## InAl2As2Sb (Pm)
mBJ results
harmonic mean of the directional hole effective masses: 0.247 mₑ

## wurtzite ZnTe (P63mc), +3% biaxial strain in the (11-20) plane
HSE06 results
theoretical bandgap: 1.76 eV
experiment: ZnTe (P63mc): band gap 2.3 eV (nanostructure, micro-photoluminescence of single nanowires at room temperature)

## CsCl-type PdCu, P = 8 GPa
MEAM (force field) results
remark: without LO-TO splitting
highest-frequency Γ mode without LO–TO splitting: 196 cm⁻¹

## Sr2AgP (R-3m)
HSE06 results
remark: doubtful: it includes the strain energy of another functional's geometry
formation energy: -0.71 eV/atom

## ScAuO2 (R-3m)
vdW-DF2 results
remark: without LO-TO splitting
highest-frequency Γ mode without LO–TO splitting: 597 cm⁻¹

## MgLaIrGe2 (I-4m2)
PBEsol results
stiffness matrix element C33: 189.7 GPa
stiffness matrix element C44: 72.81 GPa
Drude plasma energy ħω_p averaged over directions: 3.197 eV
free-carrier plasma energy in the ab plane: 3.112 eV
Drude plasma energy ħω_p along the c axis: 3.362 eV
mean ρ_0 × λ over crystal directions: 21.81 10⁻¹⁶ Ω m²

## Cs2Li4Br3Cl3 (I222)
MS0 results
electron effective mass m*: 0.56 mₑ

## rock-salt InSe (Fm-3m), +2.25% biaxial strain in the (001) plane
vdW-DF3-opt2 results
remark: doubtful: the k-mesh, or the interpolation on it, may be too coarse
E_strain: 5.755 meV per atom
average in-plane stress (σ_xx + σ_yy)/2 (tensile > 0): 1.320 GPa